| compound | symmetry | case | functional | remark | result | experimental value |
|---|---|---|---|---|---|---|
| C | Fd-3m | (111) surface, 18.5 Å film, hydrogen-capped | PET-MAD-S 1.6 (machine-learned potential) | - | surface formation energy with respect to the bulk and H2 molecules -0.774 J/m² | - |
| NaYS2 | R-3m | - | r2SCAN | - | length of lattice vector a 3.972 Å; lattice constant c 19.81 Å; volumetric mass density 3.239 g/cm3; ⟨dNN⟩ 2.788 Å; shortest interatomic distance 2.748 Å | a = 3.968, c = 19.89 Å (α-NaFeO2 type, X-ray diffraction) |
| Al4NbTi(010) | Amm2, #38 | 3.9 Å film | revPBE | - | work function 3.70 eV | - |
| α-MoB2 | P6/mmm | (11-20) surface, 10.6 Å film | r2SCAN | - | theoretical Eg 0.00 eV | bulk MoB2 (hexagonal, P6/mmm): band gap = 0 eV (metallic, no gap) |
| VMnO4 | Cmmm, #65 | Sn-on-Mn substitution, 1 in 4 | LDA | doubtful | substitution energy 0.55 eV | - |
| rutile titanium dioxide(100) | P42/mnm, #136 | 6.9 Å film | revPBE | - | ionization energy 7.63 eV | TiO2 (P42/mnm): ionisation energy = 8.2 eV ((110) face) |
| FeNi(10-10) | R-3m, #166 | 5.7 Å film | PBEsol | - | surface energy γ 2.66 J/m² | - |
| zinc selenide | - | (110)-oriented film, about 8 Å thick, with O for the outermost Se | HSE06 | - | ionization energy 6.00 eV | - |